r2SCAN meta-GGA gives Y2Ni2Ga [Immm] (-1.5% biaxial strain in the (001) plane) an atomic volume of 18 A^3/atom.
HSE06+BSE gives ordered Mg0.5Cd0.5S [R3m] ((0001)-plane biaxial strain: -1.5%) a BSE refractive index at 589 nm of 2.468.
BEEF-vdW gives 1T-NbSe2 [P-3m1] (at 2 GPa) a calculated E_gap of 0.0 eV. Measurements on NbSe2 (P63/mmc) at ambient pressure find a band gap of 0 eV (a metal, no gap).
HSE06 hybrid DFT predicts that GaAu [P-6m2] has a calculated E_gap of 0.0 eV. Measurements on GaAu (B31) find a band gap of 0 eV (a metal, no gap).
PET-MAD-S 1.6 (machine-learned potential) predicts that TaScMg [P3m1] (remark: without LO-TO splitting) has a highest phonon wavenumber at q = 0 (without LO–TO splitting) of 249 1/cm.
B3PW91 predicts that GaIn2PSb2 [P-4m2] has a calculated min. direct gap of 0.651 eV.
HSE06+D3(BJ) gives HfNb2Te6 [P-31m] a near-Fermi-level density of states (DOS, window half-width ≈ 0.2 eV) of 0.447 states/eV per atom.
GFN1-xTB (tight binding) gives ordered Ga0.25Al0.75As [P-43m] ((001)-plane biaxial strain: +3%) an atomic volume of 23 A^3/atom.
r2SCAN+D3(BJ) predicts that Al3Ga3Te2SeS3 [P31m] has an enthalpy of formation of -0.7 eV atom⁻¹.
AM05 gives YLa2MgN [P4/mmm] an enthalpy of formation of -0.4 eV atom⁻¹.
TM gives Cu3Li5 [P4/mmm] a near-Fermi-level density of states (DOS, window half-width ≈ 0.2 eV) of 0.382 states/eV per atom.
HSE06 hybrid DFT gives lutetium orthovanadate [Cmcm] a calculated E_gap of 4.9 eV. In experiments on LuVO4 (I41/amd), the band gap is 3.8 eV (single crystal).
HISS gives Ti3S2Te4 [P3m1] (pressurized to 6 GPa) a calculated E_gap of 0.0 eV.
r2SCAN meta-GGA predicts that Nb3B4 [Immm] ((100)-plane biaxial strain: -0.8%) has a longest Nb bond length in the first coordination shell of 2.549 angstrom and an ε⊥ (normal to the (100) plane) of 0.401 %.
r2SCAN+D3(BJ)-ATM predicts that Ga2CaS2Te2 [C2] has a total (electronic + ionic) dielectric constant of 11.
r2SCAN meta-GGA predicts that MgHgZnCdTe4 [Cm] has a calculated E_gap of 1.0 eV.